Computed values

GaSb(110), slab thickness = 4.3 Å by GGA-PBEsol → calculated Eg (direct) 1.250 eV [lab value: bulk GaSb (zincblende, F-43m): band gap 0.7 eV (300 K)]
AgSe(110) (F-43m, No. 216), slab thickness = 6.2 Å by GGA-PBEsol → DOS near EF (about ±0.2 eV) 1.353 states/eV per atom
CoFeB (Ima2, No. 46) by PET-OMat-S (machine-learned potential) → lowest optical phonon frequency at Γ (imaginary shown as negative) 158.3 cm⁻¹
BN, nanosheet by DFT-LDA → ionization potential (IP) 6.11 eV
C40 TaGe2 by r²SCAN → V/N 16.0 Å3/atom [lab value: volume 15.79 Å³/atom (diffraction)]
ZrSSe (P3m1, No. 156), nanosheet, layer count 2 by HSE06@PBE → calculated E_gap 1.40 eV [lab value: ZrSSe (P-3m1): band gap 1.46 eV (single crystal, n-type, approximate)]
WTaS4 (P-6m2, No. 187), substitutional vanadium impurity at the Ta site, substituted fraction x = 1/4 by DFT-LDA → DOS near EF (about ±0.4 eV) 0.349 states/eV per atom, net μ_spin per cell 0.001 μB, max. atomic spin moment ms 0.001 μB
Cu2SrO3(100) (Cmmm, No. 65), slab thickness = 9.8 Å by GGA-PBEsol → WF 4.31 eV
BiAs(11-20) (R3m, No. 160), slab thickness = 16.7 Å by GGA-PBEsol (remark: doubtful: this method may have relaxed the cell to another structure than the given one) → specific surface energy 0.54 J m⁻²
GaIn3Se3S (P3m1, No. 156) by HSE → calculated maximum bandgap in the neighbourhood of the Fermi energy 1.145 eV, calculated ε(lowest unoccupied) − ε(highest occupied) 1.145 eV
GaAl3N4 (P63mc, No. 186) by GGA-PBE → V/N 10.9 Å3/atom
YGe2SbTe5 (P3m1, No. 156), substitutional As impurity at the Te site (As(Te)) (next to 3 Sb), 20% As doping by rev-vdW-DF2 → unit-cell edge length a 4.154 Å, cell length c 17.40 Å, mean dopant–neighbour distance over the 3 closest atoms 2.768 Å, per-atom volume change ΔV/V0 -4.618 %
FeS (P4/nmm, No. 129) by rev-vdW-DF2 → unit-cell edge length a 3.571 Å, cell length c 4.973 Å, crystal density 4.603 g cm⁻³, ⟨dNN⟩ 2.165 Å, mean interlayer spacing ⟨d⟩ 4.973 Å [lab value: a = 3.675, c = 5.03 Å (mackinawite), density 4.3 g/cm³ (mackinawite, natural mineral, minor Ni, calculated from X-ray cell)]
VF3 (R-3c, No. 167), substitutional Hf impurity at the vanadium site (Hf(V)), 12.5% Hf doping by BLYP (remark: doubtful) → DOS near EF (about ±0.4 eV) 0.522 states/eV per atom, spin polarisation near the Fermi level 100 %
PdCo (P-3m1, No. 164) by PET-OMat-S (machine-learned potential) → E_form 0.03 eV atom⁻¹
SnNi2Sc2(100) (P4/mbm, No. 127), slab thickness = 10.7 Å by r²SCAN → WF 3.19 eV
Al2Ni (I4/mmm, No. 139), substitutional Zn impurity at the Al site (Zn(Al)), substituted fraction x = 1/18 by TPSS → DOS near EF (about ±0.4 eV) 0.261 states/eV per atom
CaMgS2 (R-3m) by GGA-PBE → unit-cell edge length a 3.872 Å, cell length c 18.94 Å, crystal density 2.603 g cm⁻³, ⟨dNN⟩ 2.700 Å, minimum nearest-neighbour distance 2.662 Å
WSeS (C2/m, No. 12), nanosheet, layer number N = 1 by r2SCAN+D3(BJ) → ⟨dNN⟩ 2.443 Å, out-of-plane distance between the outermost atoms 3.430 Å, unit-cell edge length a 3.234 Å, cell parameter along the b axis 5.590 Å
orthorhombic NiMo2B2(010), slab thickness = 4.5 Å by GGA-PBE → DOS near EF (about ±0.2 eV) 0.313 states/eV per atom
Ta2ScYO8 (P1, No. 1) by GGA-PBE → calculated E_gap 3.26 eV
ZnCd2Te3 (Imm2, No. 44) by optB88-vdW (remark: doubtful: it includes the strain energy of another functional's geometry) → E_form -0.42 eV atom⁻¹
CdPbTe2 (R-3m, No. 166) by PET-OMat-S (machine-learned potential) → second-order elastic constant C44 16.47 GPa
SiC (P-6m2, No. 187), nanosheet, layer number N = 1 by DFT-LDA → EA 2.75 eV [lab value: SiC (4H, P63mc): electron affinity 3.2 eV]